DFT results

As2MoTe2 (space group P3m1) by r²SCAN -> atomic volume 28 Å³ per atom
O6RbTeV (space group P41) by r²SCAN (remark: without LO-TO splitting) -> ω_max(Γ) 919 cm^-1
Mg6N2PSb (space group P4/mmm) by HSE -> ΔH_f -0.7 eV per atom
FLi (space group P42/mnm), compare: structure by PBE against the same structure -> GGA-PBE energy difference, this structure minus the lower one in the trial report -1 meV atom⁻¹
I4IrLi3Y2 (space group R-3m) by r2SCAN+rVV10 -> ΔH_f -1.2 eV per atom
BBiHf2 (space group R-3m) by GGA-PBEsol -> ρ_ph(300 K) along the most conductive axis 24.03 uOhm cm, electrical resistivity anisotropy ratio (max/min) 2.81, phonon-limited electrical resistivity at 77 K from the Ziman formula 6.15 uOhm cm, temperature coefficient of the phonon-limited resistivity at 300 K 0.36 % per K, Drude scattering time τ at 300 K 6.5 fs, DFT-PBEsol intraband plasma frequency 4.97 eV
O2Rb2Zn (space group Cmcm) by r²SCAN -> ΔH_f -1.3 eV per atom
C2NbO4 (space group Cm) by r2SCAN+rVV10 -> ΔH_f -1.6 eV per atom
KNO3 (space group R3m) by r2SCAN+rVV10 -> density ρ 2.36 g cm⁻³, decomposition energy ΔE_d (compound minus competing phases) 7 meV atom⁻¹, crystal binding energy relative to isolated atoms 3.96 eV per atom; vs measured: KNO3 (Pnma): cohesive energy 1804.1 kJ/mol (enthalpy of atomisation at 298.15 K); KNO3 (orthorhombic, Pnma): density 2.11 g/cm³ (298 K)
Bi2GaSe4Cl (space group C2/m) by r²SCAN -> atomic volume 27 Å³ per atom
NbRuSb half-Heusler, temperature: 300 by r²SCAN -> phonon thermal conductivity κ_ph in the direction where it is highest, from the Boltzmann equation with r2SCAN at 300 K 23.44 W m⁻¹ K⁻¹, smallest principal value of the lattice thermal conductivity tensor at 300 K from the Boltzmann transport equation with r²SCAN 23.44 W m⁻¹ K⁻¹, max/min LTC anisotropy at 300 K (DFT-r2SCAN + BTE) 1.00, direction-averaged phonon thermal conductivity of the isotopically pure crystal at 300 K from the Boltzmann transport equation with r2SCAN 24.27 W m⁻¹ K⁻¹, average frequency-normalised phonon linewidth at 300 K (Boltzmann transport, r2SCAN) 0.3 %, proportion of κ_L due to wave-like phonon tunnelling at 300 K (Boltzmann equation, r2SCAN) 0.0 %
HfN2Zn (space group R-3m) by r2SCAN+rVV10 -> V_zz(Zn) -23.05 10²¹ V/m², EFG asymmetry parameter η at Zn 0.00, highest ⁶⁷Zn NQR frequency 20.40 MHz, magnitude of C_Q for ⁶⁷Zn 68.00 MHz
NaPZn (space group Pnma) by r²SCAN -> net magnetic moment μ 0.0 μB per atom
F6MgNi (space group P312) by r2SCAN+U -> atomic volume 11 Å³ per atom
NaO2Rh (space group P63mc) by r²SCAN -> computed minimum vertical gap between the valence and conduction bands 1.84 eV; vs measured: NaO2Rh (R-3m): band gap 1.8 eV (298 K, UV-vis diffuse reflectance)
Hf5CN4 (space group R-3m) by r²SCAN -> atomic volume 12 Å³ per atom